DFT results

At the DFT-PBEsol level, BaK2S2 [P-3m1] (on the lattice of BaAg2S2) shows a single-crystal elastic constant C33 of 103.9 GPa, a single-crystal elastic constant C44 of 25.43 GPa, a VRH Poisson's ratio of 0.469, a polycrystalline P-wave velocity of 5.226 km s⁻¹, a transverse elastic wave velocity in the polycrystal of 1.269 km s⁻¹ and a Θ_D (elastic) of 151.8 K.
According to optB88-vdW, trigonal Zn3S2Te [P3m1, No. 156] has a single-crystal elastic constant C33 of 118.2 GPa, a single-crystal elastic constant C44 of 21.39 GPa, a VRH Poisson's ratio of 0.320, a polycrystalline P-wave velocity of 4.543 km s⁻¹, a transverse elastic wave velocity in the polycrystal of 2.338 km s⁻¹ and a Θ_D (elastic) of 274.9 K.
At the DFT (LDA) level, wurtzite InP [P63mc] shows a single-crystal elastic constant C33 of 140.4 GPa, a single-crystal elastic constant C44 of 27.97 GPa, a VRH Poisson's ratio of 0.296, an empirically predicted hardness H_V of 5.125 GPa, a polycrystalline P-wave velocity of 4.878 km s⁻¹ and a transverse elastic wave velocity in the polycrystal of 2.627 km s⁻¹. Measurements on InP (F-43m) find a microindentation hardness of 4.3 GPa (300 K). Measurements on InP (zincblende, F-43m) find a Poisson's ratio of 0.369 (300 K, stress and strain within {111} plane; derived from measured elastic constants, ultrasonic wave velocity), a longitudinal speed of sound of 5.13 km/s (300 K) and a transverse speed of sound of 3.103 km/s (300 K, one of two shear modes).
At the PBE+D3(BJ) level, trigonal SnSSe [P3m1, No. 156] shows a single-crystal elastic constant C33 of 30.65 GPa and a single-crystal elastic constant C44 of 11.18 GPa.
At the DFT-PBEsol level, trigonal Al2AsSb [P3m1, No. 156] shows a single-crystal elastic constant C33 of 126.3 GPa, a single-crystal elastic constant C44 of 25.75 GPa, a VRH Poisson's ratio of 0.276, an empirically predicted hardness H_V of 4.813 GPa, a polycrystalline P-wave velocity of 5.079 km s⁻¹ and a transverse elastic wave velocity in the polycrystal of 2.823 km s⁻¹.
According to DFT-PBEsol, trigonal zinc silicon nitride (ZnSiN2) [P3m1, No. 156] has a single-crystal elastic constant C33 of 401.5 GPa, a single-crystal elastic constant C44 of 73.01 GPa, a VRH Poisson's ratio of 0.281, a polycrystalline P-wave velocity of 8.005 km s⁻¹, a transverse elastic wave velocity in the polycrystal of 4.421 km s⁻¹ and a Θ_D (elastic) of 670.8 K.
At the DFT (LDA) level, MgSiN2 [R3m] (on the lattice of MgGeN2) shows a single-crystal elastic constant C33 of 253.2 GPa and a single-crystal elastic constant C44 of 63.57 GPa.
At the DFT-PBEsol level, rhombohedral Nb2Ti3N5 [R-3m, No. 166] shows a single-crystal elastic constant C33 of 488.6 GPa and a single-crystal elastic constant C44 of 221.2 GPa.
According to DFT-PBE, alpha-Ti [P63/mmc] has a single-crystal elastic constant C33 of 187.1 GPa and a single-crystal elastic constant C44 of 43.31 GPa. As measured, Ti (P63/mmc) has a C33 of 180.7 GPa (single crystal, 300 K) and a C44 of 46.7 GPa (hcp, single crystal, 298 K).
At the DFT (LDA) level, epsilon-gallium telluride [P-6m2, No. 187] shows a single-crystal elastic constant C33 of 28.75 GPa, a single-crystal elastic constant C44 of 10.48 GPa and a VRH Poisson's ratio of 0.241.
According to PBE+D3(BJ), CdBeSSe [P3m1] has a single-crystal elastic constant C33 of 165.3 GPa, a single-crystal elastic constant C44 of 22.09 GPa, a VRH Poisson's ratio of 0.324, a polycrystalline P-wave velocity of 4.515 km s⁻¹, a transverse elastic wave velocity in the polycrystal of 2.304 km s⁻¹ and a Θ_D (elastic) of 280.9 K.
According to DFT-r2SCAN, tetragonal La2AsF2Cl [P4mm, No. 99] has a single-crystal elastic constant C33 of 109.1 GPa and a single-crystal elastic constant C44 of 31.14 GPa.
According to r²SCAN+D4, trigonal AlGaAs2 [P3m1, No. 156] has a single-crystal elastic constant C33 of 173.0 GPa, a single-crystal elastic constant C44 of 35.87 GPa, a VRH Poisson's ratio of 0.255, an empirically predicted hardness H_V of 6.822 GPa, a polycrystalline P-wave velocity of 5.501 km s⁻¹ and a transverse elastic wave velocity in the polycrystal of 3.157 km s⁻¹.
According to DFT (LDA), YScAlN3 [P3m1] has a single-crystal elastic constant C33 of 448.6 GPa and a single-crystal elastic constant C44 of 133.3 GPa.
At the DFT-PBEsol level, MgGeN2 [P3m1] shows a single-crystal elastic constant C33 of 281.2 GPa and a single-crystal elastic constant C44 of 55.05 GPa.
At the revPBE+D3(BJ) level, tetragonal Cd2SSe [P-4m2, No. 115] shows a single-crystal elastic constant C33 of 62.79 GPa, a single-crystal elastic constant C44 of 19.09 GPa, a VRH Poisson's ratio of 0.389, a polycrystalline P-wave velocity of 3.699 km s⁻¹, a transverse elastic wave velocity in the polycrystal of 1.576 km s⁻¹ and a Θ_D (elastic) of 177.2 K.
At the DFT-PBEsol level, TaCuCoAl [P4mm] shows a single-crystal elastic constant C33 of 258.0 GPa, a single-crystal elastic constant C44 of 131.2 GPa, an unscreened plasma energy averaged over polarisation directions of 4.573 eV, a ħω_p,ab of 5.164 eV, a ħω_p,c of 3.067 eV and an orientationally averaged ρλ figure of merit of 11.67 10⁻¹⁶ Ω m².
According to DFT-PBEsol, NaScF4 [R-3m] has a single-crystal elastic constant C33 of 85.59 GPa, a single-crystal elastic constant C44 of 36.27 GPa, a VRH Poisson's ratio of 0.281, a polycrystalline P-wave velocity of 5.800 km s⁻¹, a transverse elastic wave velocity in the polycrystal of 3.199 km s⁻¹ and a Θ_D (elastic) of 461.8 K.
At the DFT-PBEsol level, trigonal GaCu2InO4 [P-3m1, No. 164] shows a single-crystal elastic constant C33 of 414.6 GPa, a single-crystal elastic constant C44 of 22.61 GPa, a VRH Poisson's ratio of 0.364, a polycrystalline P-wave velocity of 5.676 km s⁻¹, a transverse elastic wave velocity in the polycrystal of 2.624 km s⁻¹ and a Θ_D (elastic) of 381.2 K.
According to rVV10, rhombohedral GeSc2Te4 [R-3m, No. 166] has a single-crystal elastic constant C33 of 51.53 GPa and a single-crystal elastic constant C44 of 14.88 GPa.
According to DFT (LDA), trigonal Ge3BrI5 [P3m1, No. 156] has a single-crystal elastic constant C33 of 26.98 GPa, a single-crystal elastic constant C44 of 6.55 GPa and a VRH Poisson's ratio of 0.282.
At the DFT-PBEsol level, trigonal BeMgO2 [P3m1, No. 156] shows a single-crystal elastic constant C33 of 300.0 GPa, a single-crystal elastic constant C44 of 46.46 GPa, a VRH Poisson's ratio of 0.341, a polycrystalline P-wave velocity of 8.799 km s⁻¹, a transverse elastic wave velocity in the polycrystal of 4.317 km s⁻¹ and a Θ_D (elastic) of 683.4 K.
At the DFT-PBE level, chalcopyrite AgInS2 [I-42d] shows a single-crystal elastic constant C33 of 64.35 GPa, a single-crystal elastic constant C44 of 22.80 GPa, a VRH Poisson's ratio of 0.361, a polycrystalline P-wave velocity of 3.953 km s⁻¹, a transverse elastic wave velocity in the polycrystal of 1.845 km s⁻¹ and a Θ_D (elastic) of 210.8 K. Measurements on AgInS2 (I-42d) find a Debye temperature of 201 K (chalcopyrite).
According to DFT-PBE, Sc3AlN4 [R-3m] has a single-crystal elastic constant C33 of 451.1 GPa, a single-crystal elastic constant C44 of 135.8 GPa, a VRH Poisson's ratio of 0.218, a polycrystalline P-wave velocity of 9.763 km s⁻¹, a transverse elastic wave velocity in the polycrystal of 5.865 km s⁻¹ and a Θ_D (elastic) of 874.6 K.
According to DFT (LDA), trigonal AlGa2N3 [P3m1, No. 156] has a single-crystal elastic constant C33 of 429.9 GPa and a single-crystal elastic constant C44 of 98.63 GPa.
According to DFT-PBE, ScGaN2 [R-3m] (on the lattice of ScAlN2) has a single-crystal elastic constant C33 of 505.0 GPa and a single-crystal elastic constant C44 of 131.8 GPa.
At the DFT-r2SCAN level, trigonal Al2AsBi [P3m1, No. 156] (at the lattice parameters of Al2AsSb) shows a single-crystal elastic constant C33 of 140.4 GPa, a single-crystal elastic constant C44 of 25.60 GPa, a VRH Poisson's ratio of 0.292, a polycrystalline P-wave velocity of 4.562 km s⁻¹, a transverse elastic wave velocity in the polycrystal of 2.474 km s⁻¹ and a Θ_D (elastic) of 277.1 K.
According to DFT-PBE, cadmoselite (cadmium selenide) has a single-crystal elastic constant C33 of 74.78 GPa, a single-crystal elastic constant C44 of 12.90 GPa, a VRH Poisson's ratio of 0.351, a polycrystalline P-wave velocity of 3.485 km s⁻¹, a transverse elastic wave velocity in the polycrystal of 1.669 km s⁻¹ and a Θ_D (elastic) of 180.6 K. As measured, it has a C33 of 84.51 GPa (single crystal, 300 K), a C44 of 13.2 GPa (at room temperature, on a single crystal), a Poisson's ratio of 0.37, a longitudinal speed of sound of 3.57 km/s (single crystal, low temperature, resonant Brillouin scattering), a transverse speed of sound of 1540 m/s (hexagonal, class 6mm, piezoelectrically stiffened shear mode v4D) and a Debye temperature of 181.7 K (at 0 K).
At the WC level, tetragonal GeSi3 [P-4m2, No. 115] shows a single-crystal elastic constant C33 of 141.5 GPa and a single-crystal elastic constant C44 of 69.86 GPa.
According to DFT-PBEsol, rhombohedral GaBP2 [R3m, No. 160] has a single-crystal elastic constant C33 of 281.8 GPa, a single-crystal elastic constant C44 of 73.26 GPa, a VRH Poisson's ratio of 0.209, an empirically predicted hardness H_V of 12.14 GPa, a polycrystalline P-wave velocity of 7.600 km s⁻¹ and a transverse elastic wave velocity in the polycrystal of 4.609 km s⁻¹.
According to DFT (LDA), anti-Ruddlesden-Popper Ca4P2O has a single-crystal elastic constant C33 of 137.6 GPa, a single-crystal elastic constant C44 of 42.50 GPa, a VRH Poisson's ratio of 0.215, a polycrystalline P-wave velocity of 7.037 km s⁻¹, a transverse elastic wave velocity in the polycrystal of 4.240 km s⁻¹ and a Θ_D (elastic) of 508.2 K.
According to GFN1-xTB (tight binding), tetragonal GeSi7 [P-4m2, No. 115] has a single-crystal elastic constant C33 of 124.8 GPa, a single-crystal elastic constant C44 of 54.94 GPa, a VRH Poisson's ratio of 0.272, an empirically predicted hardness H_V of 6.755 GPa, a polycrystalline P-wave velocity of 7.540 km s⁻¹ and a transverse elastic wave velocity in the polycrystal of 4.221 km s⁻¹.